Computed values

[r2SCAN] Li4MnPd5 [P4/mmm] (remark: not the ground state): volume per atom = 13.4 Å³/atom
[HSE06+D3] C₂₂H₂₄S₂ [P1̄]: volume per atom = 9.4 Å³/atom [measured: volume 9.79 Å³/atom (300 K, diffraction)]
[r²SCAN+D3(BJ)] xenon (Xe) [Im3̄m]: volume per atom = 62.9 Å³/atom
[PBEsol] Mn₅Pt [Pmmm]: volume per atom = 11.2 Å³/atom
[HSE06] AlH₆Lu [R3̄m], at p = 2 GPa: volume per atom = 7.9 Å³/atom
[MACE-MPA-0 (machine-learned potential)] pyrite-type lead dioxide, biaxially strained by -0.5% in the (001) plane: volume per atom = 13.5 Å³/atom [measured: unstrained PbO2 (P42/mnm): volume 13.88 Å³/atom (diffraction)]
[r2SCAN] Pt7Cu [Fm-3m], +3% biaxial strain in the (001) plane: volume per atom = 15.2 Å³/atom [measured: unstrained Pt7Cu (Fm-3m): volume 14.77 Å³/atom (diffraction)]
[PET-OMAD-S (machine-learned potential)] AsGa₅S₃Sb₂ [Pmm2]: volume per atom = 25.5 Å³/atom